First-principles data

| crystal | space group | method | result | experimental value |
|---|---|---|---|---|
| MgZn3O4 | R3m | PBEsol | formation energy -1.78 eV/atom | - |
| ordered Ga<sub>1.5</sub>Al<sub>0.5</sub>O<sub>3</sub> | Cm | GW (G0W0@PBE) | calculated band gap 4.40 eV | Ga1.5Al0.5O3 (alloy, monoclinic beta, C2/m): band gap 5.15 eV (film, XPS energy loss onset) |